PBEsol run on trigonal InBSb2 (P3m1, #156), +1.6% biaxial strain in the (11-20) plane, other dimensions held (remark: doubtful) finished: E(ε) − E(0) = 5.623 meV atom⁻¹
MACE-MPA-0 (machine-learned potential) run on inverse perovskite Ca3PbO, +2% uniaxial strain along [110], other dimensions held finished: minimum optical phonon frequency ω_min at the Γ point (imaginary modes negative) = 78.76 cm⁻¹
PBEsol run on orthorhombic Zr2CN (Pmmn, #59) finished: cell length a = 3.266 Å, length of lattice vector b = 4.605 Å, unit cell dimension c = 6.540 Å, ρ_calc = 7.038 g cm⁻³, average nearest-neighbor distance ⟨d_NN⟩ = 2.292 Å
PBE run on Pd2NiSi6 (I4/mmm) finished: ΔH_f = -0.24 eV per atom
RPBE run on trigonal Au2AgSn2 (P3m1, #156), on the lattice of Pd2AgSn2 finished: density of states within about 0.2 eV of the Fermi energy = 0.392 states/eV per atom
r2SCAN run on hexagonal MnS (P63/mmc, #194), at 2 GPa finished: net magnetization = 1.39 μB/atom
MACE-MPA-0+D3(BJ) (machine-learned potential) run on orthorhombic Sc4HfZrO10 (Amm2, #38) finished: bulk modulus K = 162 GPa
PET-OMat-S (machine-learned potential) run on HfTiSi3Ge (Cm) finished: Hill shear modulus = 80.19 GPa, VRH-averaged elastic modulus E = 197.2 GPa, VRH Poisson's ratio = 0.230, polycrystalline longitudinal sound velocity = 5.840 km s⁻¹, speed of sound (shear waves, polycrystal) = 3.459 km s⁻¹, Θ_D (elastic) = 454.4 K
r²SCAN+rVV10 run on NbMoS2Se2 (P3m1) (remark: doubtful: it includes the strain energy of another functional's geometry) finished: ΔH_f = -0.99 eV per atom
PBEsol run on hexagonal Nb4P2O (P-6m2, #187), at 4 GPa finished: volume change = -1.902 %
MACE-MPA-0 (machine-learned potential) run on α-quartz SiO2 (P3221, #154) finished: atomic volume = 13.4 Å³ per atom; vs experiment: volume 12.56 Å³/atom (diffraction)
PET-OMat-S (machine-learned potential) run on trigonal In3AlGa2Sb6 (P31m, #157) finished: ΔH_f = -0.11 eV per atom
PBEsol run on Cd5HgS6 (P3m1) finished: m_h* (harmonic average over directions) = 0.270 mₑ
PBEsol run on tetragonal IrCuAl4 (P4/mmm, #123) finished: density of states within about 0.2 eV of the Fermi energy = 0.410 states/eV per atom
HSE06 run on tetragonal RbYMo2O6 (P4/mmm, #123), on the lattice of RbYV2O6 finished: calculated E_gap = 0.00 eV
rev-vdW-DF2 run on monoclinic W3MoS5Se3 (Pm, #6), at 2 GPa (remark: doubtful) finished: average electron effective mass = 0.79 mₑ